DFT results

DFT (PBEsol) predicts that orthorhombic strontium aluminate (Ama2) has a calculated VBM–CBM gap of 3.9 eV. In the lab, SrAl2O4 (P21) shows a band gap of 6.5 eV. HLE17 gives monoclinic Bi4SeTe5 (C2/m) an electron band mass of 0.15 m₀. PET-OMAD-S (machine-learned potential) gives cubic Cd4TeSe3 (P-43m) a shear modulus (VRH average) of 14.20 GPa, an E_VRH of 38.73 GPa, a highest phonon frequency at q = 0 for the cell used in the calculation of 176.5 1/cm, a ΔE_mix vs. F-43m CdTe and F-43m CdSe of 10.82 meV/atom, a Voigt-Reuss-Hill Poisson ratio ν_VRH of 0.364 and a longitudinal wave velocity of the polycrystalline aggregate of 3.412 km s⁻¹. HISS predicts that trigonal Nb4V2C3 (P31m) has a DOS near EF (about ±0.2 eV) of 0.244 states/eV per atom. r2SCAN+SOC gives LaYAg2 (P4/mmm) a cell volume per atom of 26 Å³/atom. r2SCAN+D3(BJ)-ATM predicts that MgInAlO4 (Imma) has an E_f of -2.7 eV atom⁻¹. LAK predicts that IrPdCuAl (F-43m) (+0.5% uniaxial strain along [110]) has a DOS near EF (about ±0.2 eV) of 0.355 states/eV per atom and a mean magnitude of the group velocity on the Fermi surface of 5.813 10⁵ m/s. SevenNet-0 (machine-learned potential) gives hexagonal NbRu7 (P-6m2) a cell volume per atom of 14 Å³/atom. AM05 predicts that orthorhombic RhPtNi2Cu4 (Fmm2) has a magnetic moment per atom of 0.2 Bohr magnetons per atom. DFT (r2SCAN) gives rhombohedral Pb4SSe2Te (R3m) (at 4 GPa) a lowest ω_opt(Γ) (< 0 if imaginary) of 41.50 1/cm. DFT (PBEsol) predicts that CdTlGaSe2Te2 (C2) has a direction-averaged hole mass mh (harmonic mean) of 0.132 m₀, a shear modulus (VRH average) of 14.31 GPa, an E_VRH of 36.76 GPa, a Voigt-Reuss-Hill Poisson ratio ν_VRH of 0.285 and a longitudinal wave velocity of the polycrystalline aggregate of 2.772 km s⁻¹. DFT (PBEsol) predicts that Sc6Sn2N (P-3m1) has an E_f of -0.9 eV atom⁻¹. WC predicts that NiAl (P3m1) has a DOS near EF (about ±0.2 eV) of 0.580 states/eV per atom. DFT (LDA) predicts that cubic perovskite CsMgCl3 (Pm-3m) has a calculated VBM–CBM gap of 3.4 eV. As measured, CsMgCl3 (P63/mmc) has a band gap of 8.5 eV. DFT (PBEsol) predicts that cubic AgCu4Sn (F-43m) has an a-axis lattice constant of 6.939 angstrom, a density of 9.559 g cm⁻³ and an avg. NN distance rNN of 2.590 angstrom. PBEsol+DMFT predicts that tetragonal V2Se (P4/nmm) has a max. long-lived d moment (PM state) of 0.269 Bohr magnetons, a max. d-shell μ_inst of 1.903 Bohr magnetons and a quasiparticle mass enhancement factor m*/mb of 1.308. hybrid DFT (HSE06) gives tetragonal FePt2Ni (P4/mmm) (+1% biaxial strain in the (001) plane, other dimensions held) a DOS near EF (about ±0.2 eV) of 0.238 states/eV per atom, a spin polarization near the Fermi level of -35.84 %, a highest spin moment of any atom of 3.767 Bohr magnetons, a strain energy of 4.024 meV/atom and an average in-plane stress (σxx + σyy)/2 (tensile > 0) of 4.572 GPa. DFT (PBEsol) predicts that monoclinic Sr2GaSi (C2) has a cell volume per atom of 28 Å³/atom. DFT (PBEsol) gives monoclinic KAlSeS (C2) a shear modulus (VRH average) of 5.40 GPa, an E_VRH of 14.40 GPa, a highest phonon frequency at q = 0 for the cell used in the calculation of 492.5 1/cm, a Voigt-Reuss-Hill Poisson ratio ν_VRH of 0.333, a longitudinal wave velocity of the polycrystalline aggregate of 3.041 km s⁻¹ and a S-wave velocity of the polycrystalline material of 1.522 km s⁻¹. DFT (PBEsol) predicts that orthorhombic Zn6S5Se (C222) has an E_f of -0.8 eV atom⁻¹. DFT (LDA) predicts that FeIr3 (P4/mmm) has a DOS near EF (about ±0.4 eV) of 1.125 states/eV per atom and a highest spin moment of any atom of 1.204 Bohr magnetons. DFT (r2SCAN) predicts that cubic ZrIrAgAl (F-43m) has a compression modulus of 171 GPa. DFT (r2SCAN) predicts that CaPbTi2O6 (Amm2) (remark: without LO-TO splitting) has a maximum zone-center phonon frequency (no LO-TO splitting) of 818 1/cm. DFT (PBEsol) predicts that orthorhombic K2AuBi (Cmcm) has a density of 5.856 g cm⁻³, an avg. NN distance rNN of 3.127 angstrom, an a-axis lattice constant of 10.66 angstrom, a cell parameter along the b axis of 7.860 angstrom, a unit-cell parameter c of 6.554 angstrom and an average Bi-site bond length (2 nearest neighbors) of 2.735 angstrom. Experimentally, it has a = 10.632 Å (single crystal, single-crystal X-ray diffraction, on the paper's own axes). optB88-vdW+U predicts that tetragonal KSrHf2O6 (P4/mmm) (on the lattice of KSrNb2O6) has a DOS near EF (about ±0.2 eV) of 0.568 states/eV per atom. LDA+U gives rhombohedral strontium hexafluoroplumbate (R-3m) a lowest ω_opt(Γ) (< 0 if imaginary) of -113.4 1/cm. rev-vdW-DF2 gives rhombohedral graphite (C) (R-3m) (-0.8% biaxial strain in the (0001) plane) a lowest ω_opt(Γ) (< 0 if imaginary) of 850.8 1/cm. DFT (r2SCAN) predicts that tetragonal Ir2InSn (P4/mmm) has a resistivity ρ at 300 K of 11 micro-ohm cm. hybrid DFT (HSE06) gives trigonal actinium oxide (P-3m1) a cell volume per atom of 18 Å³/atom. Measurements on it find a volume of 18.16 Å³/atom (diffraction). DFT (r2SCAN) predicts that tetragonal silicon carbide (P42/mnm) has a cell volume per atom of 11 Å³/atom. Measurements on SiC (R3m) find a volume of 10.35 Å³/atom (diffraction). DFT (LDA) predicts that chalcopyrite copper gallium diselenide (remark: doubtful: the gap is so narrow that the bands may be crossed or inverted) has a calculated smallest direct gap of 0.087 eV. Measurements on it find a band gap of 1.67 eV (chalcopyrite). MACE-MPA-0 (machine-learned potential) gives MgHg3ZnS5 (R3m) a compression modulus of 52 GPa.